monoclinic Sr5N2Se2 (#12) (+3% biaxial strain in the (001) plane) was studied in HSE06 hybrid DFT, where its conduction-band effective mass equals 0.26 m₀.
hexagonal La2Se2HF (#187) was studied in BLYP, where its elastic modulus C13 equals 32.62 GPa, its elastic modulus C33 equals 104.2 GPa, its elastic modulus C44 equals 37.38 GPa, its isotropic Poisson ratio (VRH) equals 0.255, its longitudinal wave speed cL in a polycrystal equals 4.510 km/s and its shear sound speed (polycrystalline) equals 2.587 km/s.
trigonal Sc3TeS2 (#164) (at 3 GPa) was studied in rev-vdW-DF2, where its volume per atom equals 21.1 A^3/atom.
A15 V3Al (+1.5% biaxial strain in the (001) plane, other dimensions held) was studied in DFT (PBEsol), where its electronic density of states near the Fermi level (within about 0.2 eV) equals 1.837 states/eV per atom, its strain energy Es equals 4.852 meV atom⁻¹ and its average in-plane stress (σxx + σyy)/2 (tensile > 0) equals 4.089 GPa.
monoclinic Ga4NAs3 (#8) (at 5 GPa) was studied in r2SCAN meta-GGA, where its longest As–X distance (X = first-shell neighbor) equals 2.500 angstrom and its (V − V0)/V0 equals -5.069 %.
trigonal BaZn7O8 (barium zinc oxide) (#156) was studied in HSE06 hybrid DFT (remark: doubtful), where its directionally averaged hole effective mass (harmonic mean) equals 3.411 m₀.
Within r²SCAN+D3(BJ)-ATM, trigonal intermetallic Ba2Li6In (#164) (-3% uniaxial strain along [0001]) is found to have a volume per atom of 28.4 A^3/atom.
rhombohedral intermetallic PtGa (#166) was studied in r2SCAN meta-GGA, where its electronic density of states near the Fermi level (within about 0.2 eV) equals 0.326 states/eV per atom and its Fermi velocity averaged over the Fermi surface equals 9.231 10⁵ m/s.
Ge5Se7 (C2/m) (+2% uniaxial strain along [100]) was studied in r2SCAN meta-GGA, where its unit cell dimension a equals 13.13 angstrom, its b lattice parameter equals 3.706 angstrom, its unit-cell edge length c equals 12.36 angstrom, its ρ equals 5.162 g/cm³, its mean nearest-neighbor separation equals 2.558 angstrom and its shortest center-to-vertex distance in the Ge coordination polyhedron equals 2.522 angstrom.
tetragonal intermetallic TaRhAu (#107) (-2.4% biaxial strain in the (001) plane) was studied in PET-OMat-S (machine-learned potential), where its strain energy Es equals 21.07 meV atom⁻¹ and its average in-plane stress (σxx + σyy)/2 (tensile > 0) equals -8.517 GPa.
monoclinic intermetallic MnNi2 (#12) was studied in r2SCAN meta-GGA, where its shortest center-to-vertex distance in the Mn coordination polyhedron equals 2.523 angstrom and its longest Mn–X distance (X = first-shell neighbor) equals 2.545 angstrom.
Within MACE-MPA-0 (machine-learned potential), SnCu3O4 (Pc) (remark: doubtful: it relaxed to a cell whose proportions differ from the given one's by over 8%) is found to have a ΔEf of -0.83 eV per atom.
Within DFT (PBEsol), tetragonal intermetallic TiAlCo2 (#123) is found to have a ΔEf of -0.57 eV per atom. In the lab, TiAlCo2 (Fm-3m) shows a formation enthalpy of -220 kJ/mol (powder, 298 K, high-temperature direct synthesis calorimetry).
Within DFT (PBEsol), ScAuTe2 (R-3m) is found to have a volume per atom of 25.3 A^3/atom.
Zn2PN3 (Cmc21) (-1.2% uniaxial strain along [100]) was studied in PET-OMAD-S (machine-learned potential), where its strain energy Es equals 1.148 meV atom⁻¹ and its tension-positive uniaxial stress equals -3.002 GPa.
Within DFT (PBEsol), orthorhombic Sr2ZnPAs (#36) is found to have a ΔEf of -0.96 eV per atom.
Within r2SCAN meta-GGA, Y2V2O7 (Fd-3m) (at 6 GPa) is found to have a total magnetic moment per atom of 0.18 Bohr magnetons per atom.
Within r²SCAN0, Ca3Al3Sn2VO14 (P321) is found to have a calculated VBM–CBM gap of 4.37 eV.
triclinic C30H15IN9 (#1) (at 2 GPa) was studied in r²SCAN+D3(BJ) (remark: doubtful: the cell isn't fully relaxed), where its volume per atom equals 10.5 A^3/atom. Measurements on C30H15IN9 (P1) at ambient pressure find a volume of 12.48 Å³/atom (293 K, diffraction).
CsCl-type CaHg (#221) was studied in HSE12s+SOC, where its electronic density of states near the Fermi level (within about 0.2 eV) equals 0.567 states/eV per atom, its Fermi velocity averaged over the Fermi surface equals 7.058 10⁵ m/s, its Hill shear modulus equals 24.80 GPa, its polycrystalline Young's modulus (Hill) equals 60.88 GPa, its elastic modulus C11 equals 61.99 GPa and its elastic modulus C12 equals 24.82 GPa.
Hg3CdS2Se2 (Cmm2) was studied in PET-MAD-S 1.6 (machine-learned potential), where its softest optical mode frequency at q = 0 (negative if unstable) equals 17.89 1/cm.
Within CHGNet 0.3.0 (machine-learned potential), UIr2Ge2 (I4/mmm) (+3% biaxial strain in the (001) plane) (remark: not the ground state; without LO-TO splitting) is found to have a highest-frequency Γ mode without LO–TO splitting of 239 1/cm.
Within DFT (PBEsol), tetragonal LiSr2AuO4 (lithium strontium gold oxide) (#123) (+2% biaxial strain in the (001) plane) is found to have a directionally averaged hole effective mass (harmonic mean) of 1.295 m₀, a strain energy Es of 9.145 meV atom⁻¹ and an average in-plane stress (σxx + σyy)/2 (tensile > 0) of 5.252 GPa.
orthorhombic CuAsTe3 (#36) was studied in MACE-MPA-0 (machine-learned potential), where its ΔEf equals -0.02 eV per atom.